{"formula": "BiSeCl", "sg": "Pnma", "case": "(010) surface, 6.2 Å film", "xc": "PBEsol+D3(BJ)", "remark": "doubtful: it includes the strain energy of another functional's geometry", "specific surface energy [J/m2]": 0.63}
{"formula": "FeCo2Se4", "sg": "C2/m", "case": "(001) surface, 16.1 Å film", "xc": "PBE", "net magnetic moment μ [μB per atom]": 0.22}
{"formula": "Bi4PO4Cl", "sg": "C2/m", "case": "(010) surface, 3.8 Å film", "xc": "vdW-DF-C09", "E_vac − E_CBM [eV]": 3.35}
{"formula": "GeSi3O8", "sg": "Cmmm", "case": "(100) surface, 9.1 Å film", "xc": "PBEsol+D3(BJ)", "E_vac − E_CBM [eV]": 4.98}
{"formula": "tetragonal SiO₂ (silicon dioxide)", "sg": "I4₁/amd", "case": "(100)-oriented surface, 5.3 Å thick film", "xc": "r2SCAN+rVV10", "remark": "doubtful: it includes the strain energy of another functional's geometry", "specific surface energy [J/m2]": 1.66, "observed": "SiO2 (phase not stated): mean surface energy 0.307 J/m² (silica)"}
{"formula": "Mo4S3Te5", "sg": "Cm", "case": "Se substituting for S (site 3 of 3), 1 in 6", "xc": "revTPSS", "computed largest spacing between adjacent energy levels near the Fermi level [eV]": 0.597, "computed HOMO-LUMO gap [eV]": 0.597}
{"formula": "AlB2P3", "sg": "Cmc21", "case": "(110) surface, 5.2 Å film", "xc": "r2SCAN+D4", "E_vac − E_CBM [eV]": 4.55}
{"formula": "rock-salt thallium(I) iodide", "case": "(110)-oriented surface, 10.1 Å thick film", "xc": "PBE", "computed minimum direct band gap [eV]": 2.652, "observed": "bulk TlI (Cmcm): band gap 2.87 eV (single crystal, 2 K, polarised reflectance)"}
{"formula": "orthorhombic Hf₂Ni₃Si₄", "sg": "Cmce", "case": "(110)-oriented surface, 9.6 Å thick film", "xc": "r²SCAN", "specific surface energy [J/m2]": 2.05}
{"formula": "cubic Co (cobalt)", "sg": "Fm3̄m", "xc": "PW91", "net magnetic moment μ [μB per atom]": 1.60, "observed": "saturation moment per atom 1.8 μB (fcc)"}
{"formula": "TiSSe", "case": "2D form", "xc": "RPBE", "computed band gap [eV]": 0.00}
{"formula": "AlNO4", "sg": "P21", "case": "(100) surface, 11.6 Å film", "xc": "PBE0@PBE", "E_vac − E_CBM [eV]": 3.85}
{"formula": "Ta2WMoS8", "sg": "Cm", "xc": "PBE+D3(BJ)", "average nearest-neighbor distance around W (CN = 6) [angstrom]": 2.416, "average nearest-neighbor distance around Ta (CN = 6) [angstrom]": 2.447}
{"formula": "monoclinic In₃Al₂GaN₆", "sg": "Cm", "xc": "r²SCAN", "computed band gap [eV]": 1.04}
{"formula": "rhombohedral Fe₂O₃ (iron(III) oxide)", "sg": "R3̄c", "case": "(0001)-oriented surface, 4.4 Å thick film", "xc": "r²SCAN", "remark": "doubtful", "vacuum work function [eV]": 3.52, "observed": "Fe2O3 (α, R-3c): work function 5.4 eV (single crystal, (0001) face, polished and annealed)"}
{"formula": "hexagonal BN (boron nitride)", "sg": "P6̄m2", "case": "2D form, 2-layer", "xc": "HSE06@PBE", "computed minimum direct band gap [eV]": 5.956, "observed": "BN (hexagonal (h-BN), P63/mmc): smallest direct gap 6.4 eV (film, 300 K, photocurrent spectroscopy)"}
{"formula": "monoclinic AlB₅N₆", "sg": "Cm", "case": "2D form, 1-layer slab", "xc": "LDA", "remark": "doubtful", "VBM depth below vacuum [eV]": 5.88}
{"formula": "tetragonal Cs₂SiCl₂F₄", "sg": "I4/mmm", "xc": "PBEsol", "me* [m0]": 0.50}
{"formula": "trigonal ZrSeTe", "sg": "P3m1", "case": "2D form, 3-layer", "xc": "rev-vdW-DF2", "computed band gap [eV]": 0.00}
{"formula": "Ni2MnGa", "case": "(100) film, about 8 Å thick ({110} on the underlying tetragonal axes), with Sc for the outermost Mn", "xc": "PBEsol", "average nearest-neighbor distance [angstrom]": 2.447, "thickness between the outermost atoms [angstrom]": 6.363, "nearest-neighbour separation between a substitutional atom and the host film [angstrom]": 2.656}
{"formula": "LiCaP", "sg": "P-62m", "case": "(10-10) surface, 18.0 Å film", "xc": "r²SCAN", "VBM depth below vacuum [eV]": 2.95}
{"formula": "tetragonal Zr₃Ga₂", "sg": "P4/mbm", "case": "Si_Ga, site fraction 1/12", "xc": "PBEsol", "lattice parameter a [angstrom]": 7.264, "unit-cell edge length c [angstrom]": 3.652, "doped-site bond distance d_avg, averaged over the 9 nearest neighbours [angstrom]": 2.771, "volume change per atom [%]": -0.552}
{"formula": "B1 yttrium antimonide", "case": "Sn_Sb, 6.25% Sn doping", "xc": "PBEsol", "lattice parameter a [angstrom]": 6.119, "doped-site bond distance d_avg, averaged over the 6 nearest neighbours [angstrom]": 3.057, "volume change per atom [%]": 0.049}
{"formula": "rhombohedral CsCaH₃ (cesium calcium hydride)", "sg": "R3̄m", "case": "Y_Ca, -1% biaxial strain in the (111) plane (indexed on the ordered cell), 1 in 7", "xc": "r²SCAN", "substitutional energy [eV]": 0.99}